DFT results

| Compound | Space group | Case | Theory | Remark | Result | lab value |
|---|---|---|---|---|---|---|
| AgAl | P-6m2 | (11-20) surface, 7.4 Å film | DFT-LDA | doubtful: it includes the strain energy of another functional's geometry | surface energy γ 1.09 J m⁻² | - |
| InAlCTe | R3m | (112̄0) face, 5.8 Å film | DFT (PBE) | - | calculated bandgap 0.38 eV | - |
| HfTa2C3 | C2/m | O substituting for C (site 1 of 2), 1 in 15 | r2SCAN meta-GGA | - | mean density of states in a window of roughly ±0.4 eV centred on EF 0.258 states/eV per atom | - |
| Ta2VC3 | Immm | - | PET-OMat-S (machine-learned potential) | - | bulk modulus B0 295 GPa | - |
| NaNbSe₂ | P6₃/mmc | - | DFT (PBEsol) | - | calculated lowest direct bandgap 1.217 eV | - |
| hafnium zirconate | P2₁ | - | r2SCAN meta-GGA | - | CBM effective mass 1.55 m_0 | - |
| NbWSSe3 | P3m1 | neutral Nb vacancy, 24-atom cell | DFT (PBE) | - | mean density of states in a window of roughly ±0.4 eV centred on EF 0.297 states/eV per atom | - |
| SnPtS₂Se₂ | P2/m | free-standing 2D crystal, 2 layers | GLLB-SC | - | calculated bandgap 1.23 eV | - |
| inverse Heusler Mn₂RuSi | F4̄3m | (110) face, 4.1 Å film | DFT (PBEsol) | - | electron work function 4.40 eV | - |
| Ta₂Se₈I | I422 | Te_I center, 1 in 4 | r2SCAN meta-GGA | doubtful: it includes the strain energy of another functional's geometry | substitutional energy 1.50 eV | - |
| InAl2Sb3 | P3m1 | (11-20) surface, 8.8 Å film | HSEsol | - | IP 5.25 eV | - |
| W₃Au₅ | Im3̄m | - | EAM (force field) | - | maximum zone-centre phonon frequency ω_max of the modelled cell 177.0 cm^-1 | - |
| TaW | Cmmm | (010) face, 6.9 Å film | RPBE | doubtful: it includes the strain energy of another functional's geometry | surface energy γ 2.64 J m⁻² | - |
| ZrTiNbN3 | Imm2 | - | PET-OMAD-S (machine-learned potential) | without LO-TO splitting | highest optical phonon frequency at Γ 583 cm^-1 | - |
| L21 LaCu₂In | - | v_La× center, 32-atom cell | DFT (PBEsol) | - | mean density of states in a window of roughly ±0.4 eV centred on EF 0.515 states/eV per atom | - |
| Li3Al2GaS6 | C2 | - | PBEsol+D3 | - | cell volume per atom 17.7 A^3/atom | - |
| α-LiSiNO | - | (100) face, 10.4 Å film | rev-vdW-DF2 | - | calculated bandgap 3.53 eV | - |
| AuGaPAs | R3m | (112̄0) face, 5.8 Å film | DFT (PBE) | - | calculated bandgap 0.29 eV | - |
| wurtzite cadmium(II) telluride | P6₃mc | (101̄0) face, 4.0 Å film | WC | doubtful: it includes the strain energy of another functional's geometry | surface energy γ 0.29 J m⁻² | - |
| manganese monoantimonide | P6₃/mmc | (101̄0) face, 6.9 Å film | vdW-DF2 | - | mean density of states in a window of roughly ±0.2 eV centred on EF 0.596 states/eV per atom; spin polarization near the Fermi level 12.85 %; largest atomic spin magnetic moment 3.480 Bohr magnetons | - |
| MoSTe | P-3m1 | sheet, 2 layers | HSE06 hybrid DFT | - | IP 6.27 eV | - |
| NbSb₅O₆ | I4/mmm | - | DFT (PBE) | - | mean density of states in a window of roughly ±0.4 eV centred on EF 0.244 states/eV per atom | - |
| LuAu3Al7 | R-3c | Li substituting for Au, 1 in 12 | PET-OMat-S (machine-learned potential) | - | substitutional energy 1.86 eV | - |
| gallium(II) selenide | - | v_Ga× center in a sheet, 36-atom cell | HSE06 hybrid DFT | - | calculated widest band gap in the vicinity of the Fermi level 1.528 eV; calculated gap between the highest occupied and lowest unoccupied levels 0.000 eV; net spin magnetization integrated over the cell 1 Bohr magnetons; largest atomic spin magnetic moment 0.054 Bohr magnetons | - |
| wurtzite germanium carbide | - | (101̄0) face, 8.4 Å film, hydrogen-capped | DFT (PBEsol) | - | IP 4.44 eV | - |
| 6R-CaSi2 | R-3m | In substituting for Si (site 1 of 2), 1 in 16 | WC | - | mean density of states in a window of roughly ±0.4 eV centred on EF 0.173 states/eV per atom | - |
| In₄NP₃ | R3m | (112̄0) face, 6.1 Å film | DFT (PBEsol) | doubtful: it includes the strain energy of another functional's geometry | surface energy γ 0.69 J m⁻² | - |
| TiTaSi2 | P-6m2 | (010) surface, 7.3 Å film | vdW-DF-cx | doubtful: it includes the strain energy of another functional's geometry | surface energy γ 2.37 J m⁻² | - |
| barium diazenide | C2/c | - | r2SCAN meta-GGA | - | mean density of states in a window of roughly ±0.4 eV centred on EF 0.508 states/eV per atom | - |
| Ta₃NbO₁₀ | Pm | F_O center (site 8 of 10), 5% F | vdW-DF-cx | doubtful | net spin magnetization integrated over the cell 0.002 Bohr magnetons; largest atomic spin magnetic moment 0.001 Bohr magnetons | - |
| rutile-type iridium dioxide | - | (110) face, 9.5 Å film | MACE-MPA-0 (machine-learned potential) | - | surface energy γ 1.29 J m⁻² | - |
| hexagonal tantalum disilicide | - | (0001) face, 4.4 Å film | DFT-LDA | - | calculated bandgap 0.00 eV | bulk TaSi2 (P6422): band gap = 0 eV (a metal, no gap) |